Calculated properties

At the HSE06 level, Mg3NSb (Pm-3m) (at 4 GPa) shows a computed band gap of 1.50 eV. Measurements on Mg3NSb (Pm-3m) find a smallest direct gap of 1.3 eV (film, 295 K, optical absorption onset).

At the HSE06 level, Tl2SbBi (I-42d, tetragonal) shows a computed band gap of 0.00 eV.

According to HSE06, Cu3AsTe4 (P-43m) (at 0.5 GPa) has a computed band gap of 0.00 eV.

At the HSE06 level, TiCdBaSe4 (P4/nbm, tetragonal) shows a computed band gap of 2.56 eV.

According to M06, TiGeO4 (I-4m2, tetragonal) (-2% biaxial strain in the (001) plane) has a computed band gap of 4.63 eV.

At the HISS level, AlIn3N2P2 (Amm2, orthorhombic) shows a computed band gap of 0.37 eV.

At the r2SCAN+SOC level, Ga3Y6Zn2Si (I4mm, tetragonal) shows a computed band gap of 0.00 eV.

According to r2SCAN, Cu2Sr (Fd-3m, cubic) (on the lattice of SrPt2) has a computed band gap of 0.00 eV.

At the HSE06 level, Mn2HgCd3Te6 (P3m1, trigonal) (on the lattice of Cd3HgZn2Te6) shows a computed band gap of 1.20 eV.

According to rSCAN, TiFe (R-3m, rhombohedral) has a computed band gap of 0.00 eV. Experiment gives TiFe (CsCl type, Pm-3m) a band gap of 0 eV (a metal, no gap).

According to HSE06, MgPtZn (Amm2) has a computed band gap of 0.00 eV.

At the HSE06 level, Ag4SrBa3Se6 (Cm, monoclinic) shows a computed band gap of 1.98 eV.

According to LDA, Sn3SeS5 (R3, rhombohedral) (-1.5% uniaxial strain along [11-20]) has a computed band gap of 1.02 eV.

At the DD-RSH-CAM+SOC level, HfK2Br6 (C2/m, monoclinic) shows a computed band gap of 5.96 eV.

At the r2SCAN level, GaNi6Hf (P4/mmm, tetragonal) shows a computed band gap of 0.00 eV.

At the HSE06 level, Sc3MgGa2 (P4/mmm) shows a computed band gap of 0.00 eV.